In experiments on unstrained MgAl2O4 (cubic spinel, Fd-3m), the highest zone-centre phonon is 768 cm⁻¹ (single crystal, confocal Raman). DFT-r2SCAN gives CaTi2O4-type MgAl$_{2}$O$_{4}$ (-0.5% [001] uniaxial strain) (remark: without LO-TO splitting) a highest zone-center phonon frequency of 814 cm⁻¹.
DFT-r2SCAN gives NbWCr$_{2}$ intermetallic (No. 225) a volume of 14.1 Å³ per atom.
DFT-r2SCAN gives Li2HgSnTeSe3 (Cm) a mean electron effective mass of 0.15 electron masses.
HISS gives Pd3CuAg2O6 (P2/m) (remark: without LO-TO splitting) a highest zone-center phonon frequency of 663 cm⁻¹.
DFT-PBEsol predicts that Y$_{2}$ScZn intermetallic (No. 99) has a lowest optical phonon at the zone centre (negative if imaginary) of 102.3 cm⁻¹, a resistivity from phonons at 300 K (in the basal plane) of 62.58 μΩ cm, a resistivity from phonons at 300 K (along c) of 131.2 μΩ cm, an electron-phonon coupling constant λ of 0.448 and an electrons' mean free path at 300 K of 2.795 nm.
vdW-DF2 predicts that Mg$_{2}$GeO$_{4}$ (No. 227) (+1.5% [001] uniaxial strain) has an energy relative to the unstrained cell of 1.354 meV/atom and a uniaxial stress, positive in tension of 2.849 GPa.
DFT-PBEsol predicts that Bi$_{3}$O$_{4}$Cl (No. 123) (remark: without LO-TO splitting) has a highest zone-center phonon frequency of 496 cm⁻¹.
DFT-HSE06 predicts that δ-AuSn (P63/mmc) (-1.2% biaxial strain in the (0001) plane) has a density of states within about 0.2 eV of the Fermi level of 0.325 states/eV per atom, a mean Fermi velocity of 11.36 10⁵ m/s, an energy relative to the unstrained cell of 3.255 meV/atom and a mean in-plane stress, positive in tension of -1.976 GPa.